First-principles data

A two-dimensional (2D) nanosheet of Sn$_{3}$S$_{4}$Se$_{2}$ was studied in HSE06 hybrid DFT, where its computed smallest direct gap equals 1.784 eV.
willemite-II Si$_{3}$N$_{4}$ was studied in HSE06+D3(BJ), where its computed smallest direct gap equals 5.724 eV. Measurements on Si3N4 (c (cubic), Fd-3m) find a band gap of 4.8 eV.
Within rev-vdW-DF2, moschelite (HgI) (space group I4/mmm) (at 3 GPa) is found to have a computed smallest direct gap of 1.452 eV.
SnZrSrBaO$_{6}$ (space group F$\bar{4}$3m, cubic) was studied in HSE06@PBE, where its computed smallest direct gap equals 6.082 eV.
Within HSE06@PBE, ordered InAs$_{0.5}$P$_{0.5}$ (space group P3m1, trigonal) (-1% biaxial strain in the (0001) plane) is found to have a computed smallest direct gap of 0.704 eV.
Within GW (G0W0@PBE), ordered WS$_{1.25}$Se$_{0.75}$ (space group Pm, monoclinic) (+1% biaxial strain in the (001) plane) is found to have a computed smallest direct gap of 1.805 eV.
Janus SnSSe (space group P3m1) (at 2 GPa) was studied in RPBE, where its computed smallest direct gap equals 1.112 eV.
Within GW (G0W0@PBE), ordered PbHf$_{0.5}$Ti$_{0.5}$O$_{3}$ (space group Fm$\bar{3}$m, cubic) (+0.75% biaxial strain in the (001) plane) is found to have a computed smallest direct gap of 2.714 eV.
Within SCAN, NaSnN (space group P63mc) is found to have a computed smallest direct gap of 1.676 eV.
ordered Sn$_{0.1}$Ge$_{0.2}$Si$_{0.7}$ (space group R3m, rhombohedral) was studied in LAK, where its computed smallest direct gap equals 1.000 eV.
Within HSE06@PBE, vacancy-ordered double perovskite Rb2SnCl6 (space group Fm-3m) is found to have a computed smallest direct gap of 3.830 eV. Measurements on it find an optical gap of 4.42 eV (powder, diffuse reflectance).
Within RPBE, TlCl (space group Cmcm, orthorhombic) is found to have a computed smallest direct gap of 2.393 eV. Measurements on TlCl (CsCl structure, Pm-3m) find a smallest direct gap of 3.41 eV (4.2 K, X6+ to X6-).
ScMgS$_{2}$I (space group I$\bar{4}$m2, tetragonal) (+1.5% biaxial strain in the (001) plane) was studied in LDA (VWN), where its computed smallest direct gap equals 1.953 eV.
Na$_{3}$PAs$_{2}$Br$_{2}$ (space group Fmm2, orthorhombic) was studied in GW (G0W0@PBE), where its computed smallest direct gap equals 2.145 eV.
ordered CuIn$_{0.5}$Ga$_{0.5}$S$_{2}$ (space group I$\bar{4}$, tetragonal) was studied in GGA-PBE, where its computed smallest direct gap equals 0.321 eV.
zinc-blende AlP (space group F$\bar{4}$3m, cubic) (+0.75% uniaxial strain along [001]) was studied in r2SCAN meta-GGA, where its computed smallest direct gap equals 3.885 eV. Experiment gives unstrained AlP (F-43m) a smallest direct gap of 3.56 eV (300 K).
GaAl2P3 (space group P3m1) (on the lattice of GaAl2As3) was studied in PBE0@PBE, where its computed smallest direct gap equals 2.680 eV.
PbZnSSe (space group P3m1) was studied in GGA-PBE, where its computed smallest direct gap equals 0.981 eV.
Within HSE06 hybrid DFT, Sc$_{2}$GeSiO$_{7}$ (space group Cm, monoclinic) (+0.8% biaxial strain in the (010) plane) is found to have a computed smallest direct gap of 6.521 eV.
CeOS (space group F-43m) was studied in r2SCAN meta-GGA, where its computed smallest direct gap equals 1.444 eV.
cubic WO$_{3}$ was studied in HSEsol, where its computed smallest direct gap equals 2.795 eV. Experimentally, WO3 (P21/c) has a smallest direct gap of 3.5 eV (direct optical gap, photoelectrochemical).
wurtzite SiGe (space group P63mc) was studied in GFN1-xTB (tight binding), where its computed smallest direct gap equals 1.050 eV.
ZrSiO$_{4}$ (space group C2, monoclinic) was studied in revPBE, where its computed smallest direct gap equals 5.025 eV.
TaScSr$_{2}$O$_{6}$ (space group P4/mmm, tetragonal) (on the lattice of Sr2AlTaO6) was studied in GGA-PBE, where its computed smallest direct gap equals 1.170 eV.